At the r2SCAN level, Pt2Mo-type MoNi2 (Immm) shows an average volume per atom of 12.0 Å3/atom.
According to r2SCAN, ClNa3O4W (P2_1) has an average volume per atom of 17.1 Å3/atom. Experiment gives ClNa3O4W (P4/nmm) a volume of 16.83 Å³/atom (293 K, diffraction).
According to r2SCAN, F6LaPbTl (Cmcm) has an average volume per atom of 18.0 Å3/atom.
At the r2SCAN level, In4TiGe3O14 (P21) shows an average volume per atom of 10.7 Å3/atom.
At the r2SCAN level, Ni6Sn6Ta5 (P31m) shows an average volume per atom of 17.4 Å3/atom.
According to r2SCAN+rVV10, Ag3Ba4F11 (Immm) has an average volume per atom of 16.7 Å3/atom.
At the r2SCAN level, BaBe4O5 (C2/m) shows an average volume per atom of 9.3 Å3/atom.
At the r2SCAN level, O12Pb4PtTi3 (I4mm) shows an average volume per atom of 12.7 Å3/atom.
According to r2SCAN, Bi2CdO6 (P-31m) has an average volume per atom of 14.1 Å3/atom. When Bi2CdO6 (P321) is measured, the volume is 13.93 Å³/atom (diffraction).
At the r2SCAN level, La3O6Sc (Ia-3) shows an average volume per atom of 16.6 Å3/atom.
According to r2SCAN, Dy3Ni19B10 (C2/m) has an average volume per atom of 10.1 Å3/atom.
At the r2SCAN level, BaCuSb (P63/mmc) shows an average volume per atom of 29.2 Å3/atom.
At the r2SCAN level, Be2Zr (P6/mmm) shows an average volume per atom of 13.7 Å3/atom.
At the r2SCAN level, Zr3Ga5 (Cmcm) shows an average volume per atom of 17.7 Å3/atom.
At the r2SCAN+rVV10 level, Pb2SeTe (R-3m) shows an average volume per atom of 31.4 Å3/atom.
At the r2SCAN level, Zn4B6O13 (I-43m) shows an average volume per atom of 9.0 Å3/atom. Experimentally, it has a volume of 9.07 Å³/atom (120 K, diffraction).
At the r2SCAN level, Ga8Rh7 (Pm-3m) shows an average volume per atom of 14.2 Å3/atom.
At the r2SCAN level, Ca3Cu2Ni (C2/c) shows an average volume per atom of 22.8 Å3/atom.
According to r2SCAN, Ba2HPt2 (Pmmn) has an average volume per atom of 26.8 Å3/atom.
At the PBEsol level, sodium molybdate (Na2MoO4) (Cmcm) shows an average volume per atom of 15.0 Å3/atom. Experimentally, Na2MoO4 (Fd-3m) has a volume of 13.50 Å³/atom (298 K, diffraction).
At the r2SCAN level, dipotassium tungstate (K2WO4) (C2/m) shows an average volume per atom of 18.3 Å3/atom. In the lab, it shows a volume of 18.36 Å³/atom (diffraction).
According to PBE, Ca2Pt (Fm-3m) has an average volume per atom of 28.4 Å3/atom.
According to r2SCAN, BeCaO2 (I-42d) has an average volume per atom of 10.1 Å3/atom.
At the r2SCAN level, SrNb2O3(PO4)2 (Cm) shows an average volume per atom of 13.8 Å3/atom.